First-principles data

alpha-silver gallium oxide [R-3m, #166]
functional: r2SCAN+rVV10
mean atomic volume: 12 A^3/atom
observed: AgGaO2 (Pna21): volume = 13.59 Å³/atom (293 K, diffraction)

YIn2Ga3O9 (yttrium indium gallium oxide) [P63cm, #185]
functional: r2SCAN
mean atomic volume: 12 A^3/atom

Ir2Pt6BeSi3 (iridium platinum beryllium silicide) [Cmmm, #65]
functional: r2SCAN
bulk modulus B: 241 GPa

Rb4SnO4 (rubidium tin oxide) [P212121, #19]
functional: r2SCAN
r2SCAN electronic dielectric constant: 2.79

1T-silicon ditelluride, wavelength: 1240, thickness: 10
functional: r2SCAN, for the best-conducting or the mean polarisation
remark: above a zero of ε1 at 1.17 eV that is too damped to count
ħω_p of the lowest plasmon (most conductive polarisation or polarisation average): 17.66 eV

Al4Si4C7 [P-3m1, #164]
functional: HSE06
calculated electronic band gap: 1.8 eV

CaCrP2O7 [P21/c, #14]
functional: r2SCAN+U
mean atomic volume: 13 A^3/atom
observed: CaCrP2O7 (P-1): volume = 11.85 Å³/atom (diffraction)

Mg15NiO16 (magnesium nickel oxide) [P4/mmm, #123]
functional: Boltzmann equation in r2SCAN+U
average phonon linewidth-to-frequency ratio at 300 K from the Boltzmann transport equation with r2SCAN+U: 0.75 %